Calculated properties

[r²SCAN] Cu3Ag [P21/m]: Cu 3d PDOS at EF (states/eV/Cu atom) = 0.092, Ag 4d PDOS at EF (states/eV/Ag atom) = 0.047
[r²SCAN] orthorhombic RuCr5V6 [Immm]: DOS at the Fermi level = 0.72 per eV per atom
[r²SCAN] RhPd12Ag3 [P4/mmm]: free-carrier plasma frequency = 4.86 eV, r.m.s. Fermi speed = 3.74 ×10⁵ m/s, bulk resistivity × electron mean free path = 10.2 ×10⁻¹⁶ Ω m², lowest plasma frequency ωp = 4.50 eV, largest principal value of ωp = 5.04 eV, ρλ along the most favorable axis = 9.55 ×10⁻¹⁶ Ω m²
[r2SCAN+rVV10] triclinic C12H12CoN10O10S2 [P-1]: elastic constant C24 = 3.4 GPa, elastic constant C25 = -8.5 GPa, elastic constant C26 = 0.9 GPa, elastic constant C34 = 0.6 GPa, elastic constant C35 = 0.3 GPa, elastic constant C36 = 0.3 GPa
[r²SCAN] tetragonal Ga3Ir4Fe [P4/mmm]: reflectivity at 450 nm = 49 %, reflectivity at 550 nm = 48 %, reflectivity at 633 nm = 48 %, reflectivity at 650 nm = 48 %
[r²SCAN] tetragonal Zn4Cu5V [P4/mmm]: net spin moment = 0.00 μ_B/atom
[r²SCAN] cubic IrFeNpU [F-43m]: U 6d PDOS at EF (states/eV/U atom) = 0.055, U 5f PDOS at EF (states/eV/U atom) = 0.38, Np 6d PDOS at EF (states/eV/Np atom) = 0.038, Np 5f PDOS at EF (states/eV/Np atom) = 1.08, Fe 3d PDOS at EF (states/eV/Fe atom) = 0.15, Ir 5d PDOS at EF (states/eV/Ir atom) = 0.11
[r²SCAN] orthorhombic Ca2SiS4 [Ama2]: elastic constant C11 = 63.8 GPa, elastic constant C12 = 23.5 GPa, elastic constant C13 = 37.6 GPa, elastic constant C22 = 67.8 GPa, elastic constant C23 = 18.7 GPa, elastic constant C33 = 92.5 GPa
[HSE06] monoclinic VLiO3 [C2/c]: calculated min. direct gap = 4.78 eV, calculated Eg (with SOC) = 4.65 eV; vs experiment: band gap 3.1 eV (powder, 295 K, diffuse reflectance)
[r²SCAN] hexagonal La5Ge3P [P63/mcm]: Im ε_inter at ħω = 3 eV = 13, Im ε_inter at ħω = 5 eV = 9.7
[r²SCAN] tetragonal Pd3La2Ca [P4/mmm]: Im ε_inter at ħω = 0.5 eV = 34, Im ε_inter at ħω = 0.75 eV = 13, Im ε_inter at ħω = 1 eV = 11, Im ε_inter at ħω = 1.25 eV = 16, Im ε_inter at ħω = 1.5 eV = 19, Im ε_inter at ħω = 2 eV = 16
[r²SCAN] hexagonal Ga3RhRu2Zr3 [P-62m]: Im ε_inter at ħω = 0.5 eV = 72, Im ε_inter at ħω = 0.75 eV = 40, Im ε_inter at ħω = 1 eV = 36, Im ε_inter at ħω = 1.25 eV = 21, Im ε_inter at ħω = 1.5 eV = 20, Im ε_inter at ħω = 2 eV = 19
[r²SCAN] monoclinic Mo7Nb3 [C2/m]: reflectivity at 450 nm = 60 %, reflectivity at 550 nm = 59 %, reflectivity at 633 nm = 59 %, reflectivity at 650 nm = 60 %
[r2SCAN + SOC] orthorhombic Cs2S3 [Cmc21]: spin splitting of the valence band = 10 meV, spin-splitting energy ΔE (CB) = 0.00 meV
[r2SCAN+rVV10] monoclinic C14H12BrNO [P21]: average electron effective mass = 5.90 m0
[r²SCAN] VNi2Pt [I-4m2] (remark: metallic, and in good metals electrons carry most of the heat): B/G = 2.22, longitudinal elastic wave velocity (vl) = 5.56 km/s, transverse sound velocity = 2.95 km/s, vm = 3.30 km/s, Debye temperature = 426 K, κL,min = 1.2 W m⁻¹ K⁻¹
[r2SCAN+U] orthorhombic KNiPO4·H2O [Pmn21]: electric field gradient Vzz at K = -1.39 ×10²¹ V/m², EFG asymmetry parameter η at the K site = 0.20, magnitude of the K quadrupole coupling constant = 2.03 MHz, position of the highest-frequency peak in the potassium NQR spectrum = 1.02 MHz, electric field gradient Vzz at Ni = -1.22 ×10²¹ V/m², EFG asymmetry parameter η at the Ni site = 0.09
[r²SCAN] CeMnIrSi2 [I-4m2]: calculated band gap = 0.00 eV
[r²SCAN] orthorhombic Sn2Pt3Rh3 [Pmmm]: average Rh Bader charge = -0.18 e, average Pt Bader charge = -0.55 e, average Sn Bader charge = 1.09 e
[r2SCAN+rVV10] C6H8O6U [P-1]: average U Bader charge = 3.10 e, average H Bader charge = 0.04 e, average C Bader charge = 0.56 e, average O Bader charge = -1.13 e
[HSE06] rhombohedral Pb2LiKBr6 [R3]: calculated min. direct gap = 3.74 eV, calculated Eg (with SOC) = 2.64 eV, calculated minimum direct band gap with spin-orbit coupling = 2.67 eV
[r²SCAN] tetragonal IrCaGe3 [I4mm]: width of the hyperbolic frequency range = 0.00 eV, mean imaginary dielectric constant ε₂ due to interband transitions at wavelengths of 800 to 2500 nm = 39
[r²SCAN] tetragonal Rh4ScCa2As3 [P-4m2]: cell volume per atom = 18.1 Å^3/atom
[r²SCAN] tetragonal ZnPtRhNi [I-4m2]: Im ε_inter at ħω = 0.5 eV = 40, Im ε_inter at ħω = 0.75 eV = 37, Im ε_inter at ħω = 1 eV = 42, Im ε_inter at ħω = 1.25 eV = 48, Im ε_inter at ħω = 1.5 eV = 31, Im ε_inter at ħω = 2 eV = 26